| Compound | Space group | Case | expt. | Functional | Remark | Result |
|---|---|---|---|---|---|---|
| FrCoTaO2F4 | C2 | - | - | r²SCAN+U | - | electron mass (along c) 0.71 m_e; electron mass (along b) 29 m_e |
| BaMgPdSn2 | P4/nmm | - | - | r2SCAN meta-GGA | - | field gradient Vzz (Ba) 7.05 ×10²¹ V/m²; field gradient's asymmetry (Ba) 0.00; quadrupole coupling size (Ba) 40.2 MHz; highest NQR line (Ba) 20.1 MHz; field gradient Vzz (Mg) -0.48 ×10²¹ V/m²; field gradient's asymmetry (Mg) 0.00 |
| Nb3PdAu | I4mm | - | - | r2SCAN meta-GGA | - | plasma frequency 4.08 eV; rms Fermi velocity 4.66 ×10⁵ m/s; resistivity times mean free path 14.7 ×10⁻¹⁶ Ω m²; lowest plasma frequency 3.00 eV; highest plasma frequency 4.53 eV; resistivity times mean free path along best axis 11.8 ×10⁻¹⁶ Ω m² |
| ZrNi4Si2 | P42/mnm | - | - | r2SCAN meta-GGA | - | unscreened plasma energy of free electrons 2.98 eV; least unscreened plasma energy over polarisations 2.83 eV; lowest plasmon 18.55 eV; plasmonic quality −ε1/ε2 at 633 nm 0.42; sunlight absorbed by an opaque piece 40 %; daylight through a 10 nm film 31 % |
| Eu2OsH6 | Fm-3m | - | - | r2SCAN meta-GGA | - | bulk modulus 58 GPa |
| BaVSe3 | P21/m | - | BaVSe3 (P63/mmc): volume = 24.87 Å³/atom (diffraction) | r²SCAN+rVV10 | - | volume 27.3 Å³ per atom |
| ZrOsSi | Pnma | - | - | r2SCAN meta-GGA | - | nearest neighbours (Os–Si) 2.44 Å; nearest neighbours (Zr–Si) 2.81 Å |
| Zr2Co | I4/mcm | - | - | r2SCAN meta-GGA | - | width of hyperbolic range 0.00 eV; mean interband ε2 from 800 to 2500 nm 54 |
| Dy3AlC | Pm-3m | - | - | r2SCAN meta-GGA | - | formation energy -0.53 eV per atom |
| BaAgAuZn2 | Imm2 | - | - | r2SCAN meta-GGA | - | formation energy -0.35 eV per atom |
| ordered Ba0.2Sr0.8NbO3 | P4/mmm | - | - | r2SCAN meta-GGA | - | bulk modulus 189 GPa |
| Hg2Ru2O7 | Fd-3m | 99Ru Mössbauer spectrum | - | r2SCAN meta-GGA | - | isomer shift against Ru metal (Ru) 0.03 mm/s; quadrupole coupling (Ru) -0.08 mm/s; field gradient Vzz (Ru) -1.02 ×10²¹ V/m²; field gradient's asymmetry (Ru) 0.31 |
| InGaSnO5 | P2/m | - | - | r2SCAN meta-GGA | - | mean Bader basin volume (In) 11.4 Å³; mean Bader basin volume (Ga) 9.0 Å³; mean Bader basin volume (Sn) 10.1 Å³; mean Bader basin volume (O) 14.2 Å³ |
| CaY4Se5 | I4/m | - | - | r2SCAN meta-GGA | - | bulk modulus 78 GPa |
| SrPuO5 | C2/c | - | - | r2SCAN meta-GGA | - | effective density of valence states at 300 K 5.2e+19 per cm³; distance to the next valence band of its spin 0.09 eV; distance to the valence top of the other spin 0.10 eV |
| C24H22CuN4O8 | P-1 | - | - | r²SCAN+rVV10 | - | magnetic moment 0.02 μB per atom |
| Mg2Pd4AuBi | R-3m | - | - | r2SCAN meta-GGA | - | states at the Fermi level per eV per atom of its element (Pd 4d) 0.25; states at the Fermi level per eV per atom of its element (Au 5d) 0.084; states at the Fermi level per eV per atom of its element (Bi 6s) 0.074; states at the Fermi level per eV per atom of its element (Bi 6p) 0.63 |
| Ba2CuO2I | P21/m | - | - | r²SCAN+rVV10 | - | elastic constant (C44) 7.8 GPa; elastic constant (C55) 11.3 GPa; elastic constant (C66) 18.8 GPa; elastic constant (C15) 3.0 GPa; elastic constant (C25) 4.8 GPa; elastic constant (C35) 1.4 GPa |
| La2CoGaBi | P4/mmm | - | - | r²SCAN+rVV10 | metallic, and in good metals electrons carry most of the heat | bulk over shear modulus 2.28; longitudinal sound speed 3.66 km/s; transverse sound speed 1.92 km/s; mean sound speed 2.15 km/s; Debye temperature 217 K; minimum lattice thermal conductivity 0.48 W/(m K) |
| AlGe | Imm2 | - | - | r2SCAN meta-GGA | - | resistivity times mean free path along worst axis 143 ×10⁻¹⁶ Ω m² |
| C4H8Br2N4 | P21/c | - | - | r²SCAN+rVV10 | - | electron density of states mass 7.5 m_e; effective density of conduction states at 300 K 5.2e+20 per cm³; distance to the next conduction band 0.00 eV; hole mass 31 m_e; hole density of states mass 13 m_e; effective density of valence states at 300 K 1.2e+21 per cm³ |
| HfMoMn | Imma | - | - | r2SCAN meta-GGA | - | resistivity times mean free path along worst axis 33.8 ×10⁻¹⁶ Ω m² |
| LiAgBr3 | Cc | - | - | r²SCAN+rVV10 | - | reflectance (450 nm) 9 %; reflectance (550 nm) 17 %; reflectance (633 nm) 23 %; reflectance (650 nm) 25 % |
| Rb3AgPu2O9 | P-3m1 | - | - | r²SCAN+U | - | nearest neighbours (Pu–O) 1.93 Å; nearest neighbours (Ag–O) 2.40 Å; nearest neighbours (Rb–O) 3.00 Å |
| PaAsSe | I4/mmm | - | - | HSE06 hybrid DFT | - | sizes of the largest moments within atomic spheres (Pa) 0.89 μB |
| anti-CdCl2-type Cs2O | R-3m | - | band gap = 2.0 eV | r²SCAN+SOC | - | r2SCAN gap with the coupling 1.65 eV |
| 6H-SrIrO3 | C2/c | - | - | r2SCAN meta-GGA | - | states at the Fermi level 0.40 per eV per atom |
| WCo6Al5 | Cmmm | - | - | r2SCAN meta-GGA | metallic, and in good metals electrons carry most of the heat | bulk over shear modulus 1.66; longitudinal sound speed 6.61 km/s; transverse sound speed 3.82 km/s; mean sound speed 4.24 km/s; Debye temperature 553 K; minimum lattice thermal conductivity 1.5 W/(m K) |
| La3MgP2N6 | P-3m1 | - | - | r2SCAN meta-GGA | - | resistivity times mean free path along worst axis 214 ×10⁻¹⁶ Ω m² |
| La4SbTe3 | Cmmm | - | - | r²SCAN+rVV10 | - | mean Bader basin volume (La) 24.7 Å³; mean Bader basin volume (Sb) 44.0 Å³; mean Bader basin volume (Te) 43.1 Å³ |
| Ac6OsO12 | R-3 | - | - | r2SCAN meta-GGA | - | volume 17.6 Å³ per atom |
| Nb2Fe3Zn | P63/mmc | - | - | r2SCAN meta-GGA | - | plasma frequency 2.71 eV; rms Fermi velocity 2.21 ×10⁵ m/s; resistivity times mean free path 16.1 ×10⁻¹⁶ Ω m²; lowest plasma frequency 2.30 eV; highest plasma frequency 2.90 eV; resistivity times mean free path along best axis 14.4 ×10⁻¹⁶ Ω m² |